Calculated properties

| crystal | space group | system | observed | theory | remark | result |
|---|---|---|---|---|---|---|
| cubic Cs2SiH6 | Fm-3m | -2% strain applied along the [001] axis | - | MS2 | - | CBM effective mass 0.45 m_0 |
| ilmenite-type LiNbO3 | R-3 | +1.5% uniaxial strain along [1-100] | unstrained LiNbO3 (R-3): volume 11.26 Å³/atom (diffraction) | PET-OMat-S (machine-learned potential) | - | volume 12 Å³/atom |
| orthorhombic Ta2WCo5 | Pmmm | at 12 GPa | - | DFT (PBEsol) | - | volume 12 Å³/atom |
| La4PtO8 | Cmmm | at 3 GPa | - | HSE06 hybrid DFT | - | d_max from O to its first coordination shell 2.187 angstrom; volumetric change -2.256 % |
| tetragonal Ba2HfGeO6 | P4/mmm | - | - | DFT (PBEsol) | - | CBM effective mass 0.29 m_0 |
| cubic FeIr3 | Pm-3m | +1.5% (111) biaxial strain | - | DFT (PBEsol) | - | net spin moment 0.0 μB/atom |
| La4CoBi2 | P21/m | - | - | BEEF-vdW | - | E_f -0.6 eV atom⁻¹ |
| monoclinic C18H16O2 | P21/c | - | - | rVV10 | doubtful: the cell isn't fully relaxed | volume 9 Å³/atom |
| triclinic Pb2CdSnTe4 | P-1 | - | - | DFT (PBEsol) | - | computed E_gap 0.0 eV |
| Nb2MnSe4 | C2/m | spins alternating (110) planes | - | r2SCAN meta-GGA | - | DOS within ~0.4 eV of EF 0.373 states/eV per atom; largest atomic spin magnetic moment 4.121 μB |
| tetragonal Sr3Tl | P4/mmm | - | - | TM | - | E_f -0.2 eV atom⁻¹ |
| tetragonal Pu3Ga | P4mm | - | - | HSE12s | - | computed E_gap 0.0 eV |
| cubic NaCa4Ta3O12 | Im-3m | - | - | vdW-DF2 | - | computed E_gap 3.1 eV |
| B2 iron monosilicide | - | -1.5% [001] uniaxial strain, lateral dimensions fixed | - | MS2 | - | DOS within ~0.2 eV of EF 0.086 states/eV per atom; energy difference ΔE with respect to the unstrained lattice 3.860 meV/atom; tension-positive uniaxial stress -8.218 GPa |
| La4SnPbO10 | P2/m | - | - | DFT-LDA | - | CBM effective mass 0.36 m_0 |
| half-Heusler YNiBi | - | -2% (001) biaxial strain | - | optB88-vdW | - | computed E_gap 0.2 eV |